Calculated properties

| Crystal | Symmetry | System | observed | Functional | Remark | Enthalpy of formation [eV per atom] |
|---|---|---|---|---|---|---|
| NiCoFe2Mn2 | P4mm | (1+1) SL | - | LDA | doubtful: it includes the strain energy of another functional's geometry | 0.18 |
| Sr2Ba2TeSe3 | P4mm | (2+2) SL | - | PBE | - | -1.94 |
| Zn2HgCdSe2Te2 | Pm | (1+1) SL | - | PET-OMat-S (machine-learned potential) | - | -0.46 |
| AlGaAg2S4 | I-4 | - | - | PBE+D3 | doubtful: it includes the strain energy of another functional's geometry | -0.76 |
| Cd4TeSSe2 | P3m1 | (2+2) SL | - | PBEsol | - | -0.50 |
| Zn4TeSSe2 | P3m1 | (2+2) SL | - | LDA | - | -0.62 |
| Fe2SiP | Pmc21 | - | - | PBE | doubtful: it includes the strain energy of another functional's geometry | -0.46 |
| Ni2FeMnGe2 | P-6m2 | (2+2) SL | - | PET-OMat-S (machine-learned potential) | - | -0.20 |
| InS | - | atomically thin sheet | - | r2SCAN | doubtful: it includes the strain energy of another functional's geometry | -0.70 |
| Pb4GeCSn2 | P-4m2 | (3+3) SL | - | LDA | - | 0.65 |
| Ga3In3P5As | Cm | (2+2) SL | - | MACE-MPA-0+D3(BJ) (machine-learned potential) | - | -0.25 |
| CdLaLiAs2 | Pmmm | - | - | PET-OMAD-S (machine-learned potential) | - | -0.74 |
| ordered W0.5Mo0.5N | P63/mmc | - | - | PBE | doubtful: it includes the strain energy of another functional's geometry | -0.35 |
| Ir3LuB2 | P6/mmm | - | - | PET-OMat-S (machine-learned potential) | - | -0.68 |
| SnS2 | - | atomically thin sheet | - | r2SCAN+D3(BJ) | doubtful: it includes the strain energy of another functional's geometry | -0.54 |
| SnAgPd2 | Fm-3m | - | - | PBEsol | - | -0.41 |
| rock-salt NaCl | - | - | formation enthalpy = -411 kJ/mol (298 K, thermochemical table) | PBEsol | - | -1.85 |
| Sn2S2TeSe | P3m1 | (1+1) SL | - | PBE+D3(BJ) | - | -0.34 |
| BiSbSe2Te | - | atomically thin sheet | - | MACE-MPA-0+D3(BJ) (machine-learned potential) | - | -0.22 |
| Ru6ScZrC2 | P4/mmm | (2+2) SL | - | PBEsol | doubtful: it includes the strain energy of another functional's geometry | -0.33 |
| Al4SbAsBi2 | P-4m2 | (1+1) SL | - | r2SCAN+D3(BJ) | doubtful: it includes the strain energy of another functional's geometry | -0.16 |
| FePtNi2 | Pmm2 | - | - | PBEsol | - | -0.13 |
| CeCu2SiGe | I4mm | - | - | PBE | - | -0.53 |
| Co4Hf2SiGe | P4/mmm | (1+1) SL | - | PBEsol | - | -0.41 |
| HgZnSeS | P3m1 | 3 + 3 superlattice | - | PBEsol+D3 | - | -0.42 |
| CoNi4 | I4/m | - | - | revTPSS | doubtful: it includes the strain energy of another functional's geometry | 0.00 |
| ScSbTe3 | - | atomically thin sheet | - | r2SCAN+D3(BJ) | - | -0.70 |
| PtRuNi2Ge4 | Pm | - | - | PBE | - | -0.33 |
| Hf4CN | I-4m2 | - | - | AM05 | - | -1.06 |
| Ni2Pt2Co2FeMn | Pmmm | (1+1) SL | - | LDA | doubtful: it includes the strain energy of another functional's geometry | -0.01 |
| CuTaO3 | R-3c | - | - | PBEsol | - | -2.06 |
| α-WSi2 | - | - | formation enthalpy = -93.5 kJ/mol (298 K) | PBE | - | -0.34 |